## B6P (space group R-3m)
PBEsol results
formation energy from the elements: -0.29 eV/atom
lab value: formation enthalpy -129.7 kJ/mol (298 K, from white phosphorus; uncertainty up to 25 kcal/mol; assumed Debye temperature used, vapour equilibrium)

## ordered GeS0.2Se1.8 (space group P3m1, no. 156)
LDA results
remark: doubtful: it includes the strain energy of another functional's geometry
formation energy from the elements: -0.16 eV/atom

## GeBiSbS4 (space group I-4m2, no. 119)
r2SCAN results
formation energy from the elements: -0.20 eV/atom

## ordered Mg0.4Cd0.6Se0.2Te0.8 (space group Cm, no. 8)
PBE results
smallest first-neighbour distance of cadmium: 2.712 Å
maximum first-shell bond length around cadmium: 2.872 Å

## ordered Nb0.5Ta0.5C (space group R-3m, no. 166)
PBEsol results
volume per atom: 11.0 A^3/atom

## R-phase bismuth ferrite, uniaxially strained by +3% along [0001], zero transverse strain
LDA results
remark: not the ground state
total magnetic moment per atom: 0.89 μB/atom
lab value: BiFeO3 (perovskite): saturation moment per atom 0.01 μB (in a saturating field, 5 K, weak ferromagnetism of canted antiferromagnet, epitaxial film, SQUID magnetometry)

## L12 Fe3Pt (space group Pm-3m, no. 221), biaxial ε_∥ = -1%, (001) plane
PBE results
density of states within about 0.2 eV of the Fermi energy: 1.067 states/eV per atom
average electron speed at the Fermi level: 2.903 10⁵ m/s
spin polarization ratio near the Fermi energy: -63.79 %
largest local spin magnetic moment μ_spin: 2.700 μB
strain energy E_s: 0.404 meV per atom
mean in-plane stress σ_∥ (positive = tensile): -0.795 GPa
lab value: unstrained Fe3Pt (Pm-3m): ordered moment 2.7 μB (for Fe)

## Fe2TiO5 (ferric titanate) (space group Cmc21, no. 36), -1.5% [100] uniaxial strain
PBE results
lattice parameter a: 3.682 Å
unit cell dimension b: 10.07 Å
lattice constant c: 10.06 Å
theoretical density: 4.267 g/cm³
⟨d_NN⟩: 1.922 Å
smallest first-neighbour distance of titanium: 1.891 Å
lab value: unstrained Fe2TiO5 (pseudobrookite, Cmcm): density 4.4 g/cm³

## barium calcium lead oxide BaCa2PbO (space group P4/mmm, no. 123)
PBE results
lattice parameter a: 5.027 Å
lattice constant c: 5.410 Å
theoretical density: 5.352 g/cm³
⟨d_NN⟩: 2.760 Å
smallest first-neighbour distance of calcium: 2.514 Å
maximum first-shell bond length around calcium: 2.514 Å

## antiperovskite Ti3InC (space group Pm-3m)
PBEsol results
lattice parameter a: 4.198 Å
theoretical density: 6.070 g/cm³
⟨d_NN⟩: 2.273 Å
lab value: a = 4.207 Å (perovskite, carbon content approximate)

## ordered ZnSe0.75Te0.25 (space group P3m1, no. 156)
r2SCAN results
Debye temperature from elastic wave velocities: 262.1 K

## Hf2GeO6 (space group I4/mmm, no. 139)
PBEsol results
volume per atom: 10.2 A^3/atom

## In3As2Sb (space group Cm)
PET-OMAD-S (machine-learned potential) results
wavenumber of the lowest-lying optical phonon at the Brillouin zone centre (negative if imaginary): 30.57 cm⁻¹

## ordered Mg0.5Zn0.5Te (space group P3m1, no. 156)
PBE results
theoretical density: 4.482 g/cm³
⟨d_NN⟩: 2.719 Å
lattice parameter a: 4.476 Å
lattice constant c: 22.09 Å
avg. NN distance at the Mg site (4 neighbors): 2.788 Å

## cubic BaTiO3 (space group Pm-3m), +1.2% biaxial strain in the (001) plane
PET-OMat-S (machine-learned potential) results
strain energy E_s: 3.416 meV per atom
mean in-plane stress σ_∥ (positive = tensile): 3.400 GPa

## Sr2HfTiO6 (space group P4/mmm), +1% uniaxial strain along [100], other dimensions held
r2SCAN results
⟨d_NN⟩: 2.151 Å
smallest first-neighbour distance of oxygen: 1.960 Å
maximum first-shell bond length around oxygen: 2.062 Å